According to PET-MAD-S 1.6 (machine-learned potential), cubic LiTiRhGe (lithium titanium rhodium germanide) [F-43m, no. 216] (remark: without LO-TO splitting) has a highest Γ-point phonon frequency of 397 cm-1.
At the DFT-PBEsol level, LiSnAs [R-3m] (remark: without LO-TO splitting) shows a highest Γ-point phonon frequency of 331 cm-1.
At the HSEsol level, hexagonal MgNb₂B₆ (magnesium niobium boride) [P6/mmm, no. 191] (remark: without LO-TO splitting) shows a highest Γ-point phonon frequency of 907 cm-1.
At the r2SCAN+D3(BJ)-ATM level, Ba2CdTeO6 [R-3] (remark: without LO-TO splitting) shows a highest Γ-point phonon frequency of 734 cm-1. When Ba2CdTeO6 (Fm-3m) is measured, the highest zone-centre phonon is 745 cm⁻¹ (powder, Raman).
At the DFT-PBEsol level, hexagonal Ni₃In₂Ge (nickel indium germanide) [P6/mmm, no. 191] (ε_biax = -1.6% in the (11-20) plane) (remark: without LO-TO splitting) shows a highest Γ-point phonon frequency of 315 cm-1.
According to DFT-PBEsol, trigonal Sc₃TiSn₂N₂ (scandium titanium tin nitride) [P3m1, no. 156] (remark: without LO-TO splitting) has a highest Γ-point phonon frequency of 519 cm-1.
At the DFT-PBEsol level, Mg2ZnO3 [P-6m2] (+2% biaxial strain in the (0001) plane) (remark: without LO-TO splitting) shows a highest Γ-point phonon frequency of 604 cm-1.
According to DFT-PBEsol, orthorhombic intermetallic BaYZn₄ [Immm, no. 71] (using the CaYZn₄ cell parameters) (remark: without LO-TO splitting) has a highest Γ-point phonon frequency of 199 cm-1.
At the DFT (r2SCAN) level, triclinic Ga₃Bi₃Te₄Se₂ [P-1, no. 2] (remark: without LO-TO splitting) shows a highest Γ-point phonon frequency of 123 cm-1.
According to DFT-PBEsol, rhombohedral SrAlGaB₂O₇ [R3, no. 146] (ε_biax = +3% in the (0001) plane) (remark: without LO-TO splitting) has a highest Γ-point phonon frequency of 1230 cm-1.
According to DFT-PBEsol, PbSnS2 [R-3m] (+1% biaxial strain in the (0001) plane) (remark: without LO-TO splitting) has a highest Γ-point phonon frequency of 225 cm-1.
At the DFT-PBEsol level, rhombohedral LaPtNiSi (lanthanum platinum nickel silicide) [R3m, no. 160] (remark: without LO-TO splitting) shows a highest Γ-point phonon frequency of 348 cm-1.
At the DFT (r2SCAN) level, orthorhombic Hg₃BeSeTe₃ [Pmm2, no. 25] (remark: without LO-TO splitting) shows a highest Γ-point phonon frequency of 437 cm-1.
According to DFT (r2SCAN), monoclinic RbNaZnS₂ (rubidium sodium zinc sulfide) [C2/c, no. 15] (remark: without LO-TO splitting) has a highest Γ-point phonon frequency of 327 cm-1.
At the DFT-PBEsol level, LiSrCuF6 [P312] (remark: without LO-TO splitting) shows a highest Γ-point phonon frequency of 496 cm-1.
According to DFT-PBEsol, CaAg2SiS4 [I222] (remark: without LO-TO splitting) has a highest Γ-point phonon frequency of 504 cm-1.
According to DFT-PBEsol, rhombohedral intermetallic Fe₅Ni₃ [R32, no. 155] (remark: without LO-TO splitting) has a highest Γ-point phonon frequency of 372 cm-1.
According to HSEsol, Sr2RuGa [R3m] (at 3 GPa) (remark: without LO-TO splitting) has a highest Γ-point phonon frequency of 272 cm-1.
According to DFT (r2SCAN), tetragonal KMg₄SbBi₂ [P4/mmm, no. 123] (+2.4% [001] uniaxial strain) (remark: without LO-TO splitting) has a highest Γ-point phonon frequency of 267 cm-1.
At the PBEsol0 level, tetragonal ZnIn₂ZrN₄ (zinc indium zirconium nitride) [I-4, no. 82] (remark: without LO-TO splitting) shows a highest Γ-point phonon frequency of 712 cm-1.
At the DFT-PBEsol level, cubic Cu₃SbS₄ [P-43m, no. 215] (remark: without LO-TO splitting) shows a highest Γ-point phonon frequency of 311 cm-1. When Cu3SbS4 (I-42m) is measured, the highest zone-centre phonon is 344 cm⁻¹ (film, Raman).
At the DFT (r2SCAN) level, Lu4Ti2MgZnN2 [I4/mmm] (on the lattice of Sc4Ti2MgZnN2) (remark: without LO-TO splitting) shows a highest Γ-point phonon frequency of 606 cm-1.
At the rev-vdW-DF2 level, rhombohedral Bi₂S₂Se [R-3m, no. 166] (remark: without LO-TO splitting) shows a highest Γ-point phonon frequency of 245 cm-1.
According to hybrid DFT (HSE06), LiRh2Mg [Fm-3m] (remark: without LO-TO splitting) has a highest Γ-point phonon frequency of 411 cm-1.